DFT results

[PBEsol] TiMgO3 in R3m: average volume per atom = 11.6 Å^3/atom [measured: TiMgO3 (R-3): volume 10.25 Å³/atom (diffraction)]
[SevenNet-l3i5 (machine-learned potential)] CuPtHf2 in P4/mmm (remark: without LO-TO splitting): highest phonon wavenumber at q = 0 (without LO–TO splitting) = 154 cm⁻¹
[GW (G0W0 from PBE)] Ti2SrBaO6 in P4/mmm, ε_[100] = +2.4%, uniaxial: computed E_gap = 3.04 eV [measured: Ba0.5Sr0.5TiO3 (alloy, Pm-3m): optical gap 3.96 eV (film)]
[SevenNet-0 (machine-learned potential)] TiZr3S8 in Pmm2 (remark: doubtful: it relaxed to a cell whose proportions differ from the given one's by over 8%): average volume per atom = 26.9 Å^3/atom
[revPBE+SOC] klockmannite CuSe in P63/mmc, under 6 GPa: D(E) averaged from about 0.4 eV below to about 0.4 eV above EF = 0.303 states/eV per atom
[PBE] TiWHf2O8 in C2/m (remark: doubtful): D(E) averaged from about 0.4 eV below to about 0.4 eV above EF = 0.534 states/eV per atom
[GFN1-xTB (tight binding)] wurtzite AlAs in P63mc, -2% biaxial strain parallel to (10-10): total energy per atom referenced to zero strain = 6.462 meV atom⁻¹, mean in-plane stress σ∥ (positive = tensile) = -2.403 GPa
[SevenNet-l3i5 (machine-learned potential)] LiNaSe2 in P3m1: average volume per atom = 23.0 Å^3/atom
[PET-MAD-S 1.6 (machine-learned potential)] TaNb3N4 in Cmmm: compression modulus = 250 GPa
[PET-OMat-S (machine-learned potential)] V2Nb2Ta2C5N in Pm, +2% biaxial strain parallel to (001): average volume per atom = 11.5 Å^3/atom
[PBE] Ti3Zr2HfN6 in P3m1: enthalpy of formation = -1.71 eV atom⁻¹
[PBEsol] Ge3Si5 in Pmm2: enthalpy of formation = 0.01 eV atom⁻¹
[optB88-vdW] VBaS3 in P63/mmc, [0001]–[1-100] shear strain: +3%: magnetization M = 0.14 μB per atom
[PBE] cubic MoPbO3: average volume per atom = 13.0 Å^3/atom
[PBEsol] anatase HfO2, +0.5% biaxial strain parallel to (001): me* = 0.58 m0
[LDA] MoWSe2Te2 in P3m1, ε_[11-20] = -1.5%, uniaxial (remark: doubtful): me* = 0.55 m0